Within DFT-PBEsol, Zr5Zn in P-62m is found to have an energy of formation of -0.03 eV per atom. Within vdW-DF-cx, Ti$_2$CuAg$_3$ in #187 is found to have a density of states within about 0.2 eV of the Fermi level of 0.750 states/eV per atom. Within DFT-PBEsol, ordered Cd$_{0.75}$Zn$_{0.25}$S in #215 (remark: without LO-TO splitting) is found to have a top optical phonon of 298 cm⁻¹. Within DFT-HSE06, L10 VIr in #123 (+1% (100) biaxial strain) is found to have a lowest optical phonon at the zone centre (negative if imaginary) of 167.8 cm⁻¹. SrCdAsI in #166 was studied in TASK, where its hole mass (harmonic mean over directions) equals 0.395 m_e. Measurements on Ba2ZnO3 (C2/c) find a volume of 17.36 Å³/atom (diffraction). Ba$_2$ZnO$_3$ in #15 was studied in DFT-r2SCAN, where its volume equals 17.4 Å³ per atom. HfPdCu in #107 was studied in DFT (LDA) (remark: doubtful: it includes the strain energy of another functional's geometry), where its energy of formation equals -0.55 eV per atom. Within r2SCAN+D3(BJ)+SOC, In$_2$Ga$_2$PSb$_3$ in #8 (P = 3 GPa) is found to have a volume of 27.6 Å³ per atom.